Formula & Space group & Case & Functional & Result & experiment \\
\hline
LiMn2AsO6 & R3 & - & r²SCAN+U & volume per atom 9 Å^3/atom & - \\
EuMgRuH6 & F-43m, #216 & - & r²SCAN & formation energy from the elements -0.5 eV per atom & - \\
EuPt2Cd2 & I4/mmm & - & r²SCAN & total magnetic moment per atom 1.4 μ_B/atom & - \\
NaInSn2 & C222_1, #20 & - & r²SCAN & total magnetic moment per atom 0.0 μ_B/atom & - \\
GdTe & P-6m2 & - & r²SCAN & crystal density 7.75 g/cm³; atomisation energy per atom 4.75 eV per atom; total density of states (TDOS) at EF 0.14 per eV per atom & - \\
Ba2Mn2SnAs4 & Ibam, #72 & - & r²SCAN & formation energy from the elements -0.8 eV per atom & - \\
K2CaSnO4 & I-4 & - & r²SCAN & crystal density 3.29 g/cm³; signed distance to the hull of all other phases (positive above) 81 meV atom⁻¹ & - \\
Ru2BeSi & Fm-3m & - & GGA-PBE & formation energy from the elements -0.5 eV per atom & - \\
NaSrBiO3 & Cc & - & HSE & theoretical min. direct gap 3.91 eV & - \\
MnNb2O6 & C2/m, #12 & - & a learned potential, which relaxed it where DFT didn't & volume from machine-learning force field relaxation without DFT refinement 12.58 Å^3/atom; E_form (relaxed and evaluated with an ML potential) -2.722 eV per atom; MLIP E_hull (MLIP-relaxed structure) -11 meV atom⁻¹ & - \\
CuF & P3_121, #152 & - & r²SCAN+D4 & theoretical min. direct gap 1.72 eV & - \\
Co5Ga3 & P4/mmm & double counting: fixed, kelvin: 300 & PBEsol+DMFT at 300 K with a fixed double counting, paramagnetic & gap in the paramagnetic DMFT spectral function 0.0 eV; DMFT mass renormalization 3.1; Sommerfeld constant per formula unit calculated within DMFT 146.7 mJ/(mol K²); largest persistent on-site moment along one axis in the paramagnetic DMFT solution 0.7 μB; largest DMFT instantaneous local moment m_inst along the spin quantisation axis 1.56 μB & - \\
Na3TlAg2O6 & C2/m, #12 & - & r²SCAN+rVV10 & volume per atom 13 Å^3/atom & - \\
Ra2MgSi2O7 & P-42_1m, #113 & - & r²SCAN & crystal density 5.57 g/cm³; signed distance to the hull of all other phases (positive above) 15 meV atom⁻¹; atomisation energy per atom 5.97 eV per atom & - \\
CeMnSbO & P4/nmm & - & r²SCAN & highest magnetic moment on any atom 4.04 μB; μ0M 0.00 T; energy advantage of parallel spin alignment over the best alternative arrangement -176 meV per magnetic atom & ordered moment = 3.92 μB (for Mn, at about 2 K, by neutron diffraction, on a powder) \\
BeGa2O4 & Pm, #6 & - & r²SCAN & modulus of rigidity (G) 51 GPa; E 137 GPa & - \\